Computed values

## Co2Ir3W (space group C2/m, No. 12), -0.75% uniaxial strain along [001]
PBEsol results
a: 8.715 Å
b lattice parameter: 2.684 Å
lattice parameter c: 7.418 Å
ρ: 18.45 g/cm³
mean nearest-neighbour distance: 2.608 Å
shortest bond length from Ir to its first coordination sphere: 2.592 Å

## AgIn5 (space group I4/mcm), at 1 GPa
r2SCAN results
a: 7.132 Å
lattice parameter c: 11.51 Å
ρ: 7.735 g/cm³
mean nearest-neighbour distance: 2.962 Å
shortest bond length from Ag to its first coordination sphere: 2.878 Å
maximum distance from Ag to its first-shell neighbors: 3.004 Å

## Ta3SBr7 (space group Cm, No. 8), +1.5% uniaxial strain along [010]
r2SCAN+D3(BJ) results
a: 12.23 Å
b lattice parameter: 7.193 Å
lattice parameter c: 8.776 Å
ρ: 6.780 g/cm³
mean nearest-neighbour distance: 2.555 Å
shortest bond length from Ta to its first coordination sphere: 2.393 Å

## ZnAuY4 (space group P4/mmm, No. 123)
PBEsol results
a: 3.525 Å
lattice parameter c: 12.27 Å
ρ: 6.734 g/cm³
mean nearest-neighbour distance: 3.042 Å

## BiSe2 (space group C2/m, No. 12), +1.5% biaxial strain in the (001) plane
r2SCAN+D3(BJ) results
a: 16.99 Å
b lattice parameter: 4.224 Å
lattice parameter c: 12.07 Å
ρ: 7.163 g/cm³
mean nearest-neighbour distance: 2.606 Å
shortest bond length from Se to its first coordination sphere: 2.361 Å

## AlCuSSe (space group I2_12_12_1, No. 24)
HSE06 results
a: 5.463 Å
b lattice parameter: 5.494 Å
lattice parameter c: 10.75 Å
ρ: 4.149 g/cm³
mean nearest-neighbour distance: 2.317 Å
shortest bond length from Cu to its first coordination sphere: 2.334 Å

## PbFe4As10O22 (space group P-1), +0.5% biaxial strain in the (001) plane
r2SCAN+rVV10 results
remark: not the ground state
a: 9.851 Å
b lattice parameter: 10.40 Å
lattice parameter c: 11.84 Å
ρ: 4.664 g/cm³
mean nearest-neighbour distance: 1.819 Å
shortest bond length from Pb to its first coordination sphere: 2.519 Å
observed: PbFe4As10O22 (P-1): a = 10.41, b = 11.95, c = 9.86 Å (X-ray diffraction, on the paper's own axes); unstrained PbFe4As10O22 (ludlockite, P-1): density = 4.4 g/cm³ (measured specific gravity)

## In2Ga2Al3P7 (space group R3m)
PBEsol results
a: 3.941 Å
lattice parameter c: 67.80 Å
ρ: 3.643 g/cm³
mean nearest-neighbour distance: 2.382 Å

## NiPt4Fe5 (space group Pmmm, No. 47), +2.4% biaxial strain in the (001) plane
PBEsol results
a: 2.727 Å
b lattice parameter: 3.764 Å
lattice parameter c: 13.05 Å
ρ: 13.86 g/cm³
mean nearest-neighbour distance: 2.566 Å
shortest bond length from Ni to its first coordination sphere: 2.508 Å

## Al4Cu4NiCo (space group Cm, No. 8), at 1.5 GPa
r2SCAN results
a: 11.54 Å
b lattice parameter: 3.997 Å
lattice parameter c: 6.638 Å
ρ: 6.219 g/cm³
mean nearest-neighbour distance: 2.393 Å
shortest bond length from Al to its first coordination sphere: 2.287 Å

## C5H5NO3S (space group P2_1/c, No. 14), at 1.5 GPa
HSE06+D3 results
a: 5.119 Å
b lattice parameter: 14.95 Å
lattice parameter c: 7.677 Å
ρ: 1.939 g/cm³
mean nearest-neighbour distance: 1.190 Å
shortest bond length from O to its first coordination sphere: 1.437 Å
observed: C5H5NO3S (P21/c): a = 5.428 Å (single crystal, 298 K, single-crystal X-ray diffraction, on the paper's own axes)

## Pd5Zr3 (space group P4/mmm, No. 123), +1.5% uniaxial strain along [110]
r2SCAN results
a: 3.485 Å
lattice parameter c: 11.67 Å
ρ: 9.441 g/cm³
mean nearest-neighbour distance: 2.786 Å
shortest bond length from Pd to its first coordination sphere: 2.749 Å
maximum distance from Pd to its first-shell neighbors: 2.975 Å

## InGa3Sb3As (space group R3m), -3% uniaxial strain along [11-20]
r2SCAN results
a: 4.333 Å
lattice parameter c: 42.60 Å
ρ: 5.608 g/cm³
mean nearest-neighbour distance: 2.586 Å
shortest bond length from Ga to its first coordination sphere: 2.454 Å
maximum distance from Ga to its first-shell neighbors: 2.654 Å

## PtMnS2 (space group R-3m, No. 166), spins ferromagnetic
PBEsol results
a: 3.084 Å
lattice parameter c: 21.70 Å
ρ: 8.756 g/cm³
mean nearest-neighbour distance: 2.245 Å

## cinnabar (HgS) (space group P3_221, No. 154)
HSE06+D3 results
remark: doubtful: two programs disagree under rev-vdW-DF2
a: 4.278 Å
observed: a = 4.149, c = 9.495 Å (α, cinnabar)

## hexagonal WC (space group P-6m2, No. 187), +0.75% biaxial strain in the (11-20) plane
r2SCAN results
a: 2.925 Å
lattice parameter c: 2.858 Å
ρ: 15.44 g/cm³
mean nearest-neighbour distance: 2.206 Å
shortest bond length from W to its first coordination sphere: 2.206 Å
maximum distance from W to its first-shell neighbors: 2.214 Å
observed: unstrained WC (P-6m2): a = 2.906, c = 2.837 Å (X-ray diffraction); unstrained WC (simple hexagonal, P-6m2): density = 15.7 g/cm³